Calculated properties

| Formula | Space group | System | Method | Remark | Result | lab value |
|---|---|---|---|---|---|---|
| orthorhombic GeS | Pnma | - | HSE06+D3 | - | volume per atom 21.2 A^3/atom | volume 20.54 Å³/atom (diffraction) |
| half-Heusler TiIrSb | F-43m, cubic | - | r2SCAN meta-GGA | - | net magnetization 0.00 μB per atom | - |
| hexagonal Hf₆RuSb₂ | P-62m, hexagonal | neutral V_Sb | r2SCAN meta-GGA | - | change in total supercell magnetisation on introducing a vacancy 0.00 μB | - |
| monoclinic YIr₃B | Cm, monoclinic | spin-paired calculation | r2SCAN meta-GGA | - | D_calc 14.85 g/cm^3; cohesive energy per atom 7.05 eV per atom; DOS at the Fermi level 0.441 per eV per atom | - |
| monoclinic SnSi₂O₅ | P2₁/c, monoclinic | (001) slab | r2SCAN meta-GGA | - | surface energy σ 0.36 J/m^2 | - |
| B3AsP2 | Cc | (11-1) surface | r2SCAN meta-GGA | may be polar | surface energy σ 1.89 J/m^2 | - |
| tetragonal ordered AgGa₀.₇₅Al₀.₂₅Te₂ | P-4, tetragonal | - | HSE06 hybrid DFT | - | computed band gap including spin-orbit coupling 1.20 eV | - |
| alpha-silicon nitride | - | - | r2SCAN meta-GGA | - | D_calc 3.19 g/cm^3; signed distance to the hull of all other phases (positive above) -497 meV atom⁻¹; cohesive energy per atom 6.02 eV per atom | density 3.19 g/cm³ (α), cohesive energy 3993.2 kJ/mol (α) |
| tetragonal LiIn₂SbTe₂ | I-4m2, tetragonal | - | HSE06 hybrid DFT | - | computed band gap E_g 1.14 eV | - |
| monoclinic La₄Ni₃IrAl₄ | Pm, monoclinic | (10-1) slab | r2SCAN meta-GGA | on the second side of (10−1), next to La and Ni | r2SCAN final-state (FS) energy of CH₄ split into neighbouring adsorbates -0.62 eV | - |
| cubic Sr₇LaCu₄V₄O₂₄ | P-43m, cubic | - | r2SCAN meta-GGA | - | maximum local moment m_max 0.90 μB; saturation magnetization 0.00 T; magnitude of the spin polarisation P at the Fermi energy 0.00 %; E(lowest non-FM order) − E(FM) -48.1 meV per magnetic atom | - |
| CaAl4O7 | Cmcm | - | r2SCAN meta-GGA | - | compression modulus 198 GPa | CaAl4O7 (C2/c): bulk modulus 123 GPa (single crystal, high-pressure synchrotron single-crystal X-ray diffraction) |